Simulation summary

In2Te, (100)-cut slab, about 9 Å thick, with Ag for the outermost In by hybrid DFT (HSE06) => calculated energy gap 0.00 eV
Tc2P3, (100) film, about 10 Å thick, with As for the outermost P by hybrid DFT (HSE06) => calculated energy gap 0.00 eV
Zr3CoNi2Al3(10-10) [#189], 5.9 Å film by hybrid DFT (HSE06) => calculated energy gap 0.00 eV
Sr2SnSb2 [#127] by HSEsol+SOC => calculated energy gap 0.00 eV
ordered Ba0.5Ca0.5CO3(010) [#11], 7.8 Å film by hybrid DFT (HSE06) => calculated energy gap 5.43 eV
CsKLi2TiSe4 [#3] by hybrid DFT (HSE06) => calculated energy gap 2.97 eV
LaY2Sc3O9 [#8] by DFT-PBEsol => calculated energy gap 3.29 eV
Ta3Al, (010)-cut slab, about 10 Å thick (on the ordered crystal's own axes), with In for the outermost Al by DFT (LDA) => calculated energy gap 0.00 eV
IrRhZnAl(110) [#216], 6.3 Å film by optB88-vdW => calculated energy gap 0.00 eV
Fe4Pt(110) [#87], 9.2 Å film by hybrid DFT (HSE06) => calculated energy gap 0.00 eV
Y2Cu2Ge [#12] by DFT-PBEsol => calculated energy gap 0.00 eV
dehydroxylated pyrophyllite (Al2Si4O11) by HSEsol => calculated energy gap 6.05 eV
γ-MnO2 [C2/m] by HISS (remark: not the ground state) => calculated energy gap 3.00 eV; vs experiment: MnO2 (β): band gap 0.26 eV (thermal gap from intrinsic conduction, intrinsic conductivity vs temperature)
HfTaSi(100) [#129], 9.5 Å film by hybrid DFT (HSE06) => calculated energy gap 0.00 eV
YWN3(010) [#26], 11.8 Å film by HISS => calculated energy gap 2.75 eV
Sc2HfPd3Ge3 [Amm2] by HSEsol => calculated energy gap 0.00 eV
CaLa2ThN4(100) [#139], 5.1 Å film by HSEsol => calculated energy gap 1.80 eV
Au2Al(010) [#36], 8.9 Å film by HISS => calculated energy gap 0.00 eV; vs experiment: bulk Au2Al (phase not stated): band gap 0 eV (metallic, no gap)
MgTe(010) [#59], 21.0 Å film by DFT-PBEsol => calculated energy gap 2.33 eV; vs experiment: bulk MgTe (F-43m): band gap 3.6 eV
Sc3Ru2Ir [P-3m1], (10-10) surface, 11.7 Å film by hybrid DFT (HSE06) => calculated energy gap 0.00 eV
Hf10Ga6C [P-31m], (11-20) surface, 7.9 Å film by hybrid DFT (HSE06) => calculated energy gap 0.00 eV
rock-salt GaTe(001) [#225], 11.6 Å film by hybrid DFT (HSE06) => calculated energy gap 0.00 eV; vs experiment: bulk GaTe (layered, C2/m): band gap 1.8 eV (0 K)
Ti2TaP [Cmcm] by DFT-PBEsol => calculated energy gap 0.00 eV
In8AlGaP6Sb4 [C2] by M05-2X => calculated energy gap 2.57 eV
Pd7Cu2 [#12] by AM05 => calculated energy gap 0.00 eV
SrAl2Ge2O8 [#147] by DFT-PBEsol => calculated energy gap 3.79 eV
LaBiO2Te [I4mm], (100) surface, 6.1 Å film by r2SCAN+D4 => calculated energy gap 0.38 eV
VHf3NbC5, (010)-cut slab, about 9 Å thick (on the ordered crystal's own axes), with Ta for the outermost Nb by hybrid DFT (HSE06) => calculated energy gap 0.00 eV
RbBS2(10-10) [#167], 7.6 Å film by HISS+SOC => calculated energy gap 4.23 eV
CsLiPbSe2, (001)-cut slab, about 10 Å thick (on the ordered crystal's own axes), with K for the outermost Cs by HSE12 => calculated energy gap 2.32 eV
U2SbN2 [I4/mmm], (101) surface, 3.6 Å film by hybrid DFT (HSE06) => calculated energy gap 0.00 eV
CsCl-type ThSb(110), 10.8 Å film by hybrid DFT (HSE06) => calculated energy gap 0.00 eV